DFT results

When hexagonal AuNi3In2 [P-6m2] is calculated with GGA-PBEsol, the volume is 15.1 A^3/atom.
When MnP-type NiSi [Pnma] (+3% biaxial strain parallel to (001)) is calculated with GGA-PBEsol, the volume is 12.1 A^3/atom. Experimentally, unstrained NiSi (Pnma) has a volume of 12.10 Å³/atom (diffraction).
We ran rev-vdW-DF2 on WMo3Te8 [Imm2] (+3.6% uniaxial strain along [001]) and found that its volume is 25.9 A^3/atom.
When monoclinic ordered Sn0.75Ge0.25O2 [Cm] is calculated with GGA-PBEsol, the volume is 13.0 A^3/atom.
When monoclinic Ti2RuCu [P2_1/m] is calculated with r²SCAN, the volume is 14.7 A^3/atom.
We ran PBE+D3(BJ) on orthorhombic TiF2Br2 [Cmmm] (+2% biaxial strain parallel to (010)) and found that its volume is 25.3 A^3/atom.
When orthorhombic Pb2TiSnO6 [Pmm2] is calculated with r²SCAN, the volume is 13.2 A^3/atom.
We ran PET-MAD-S 1.6 (machine-learned potential) on hexagonal Li9Ge4 [P6_3/mmc] and found that its volume is 15.6 A^3/atom. As measured, Li9Ge4 (Cmcm) has a volume of 16.61 Å³/atom (diffraction).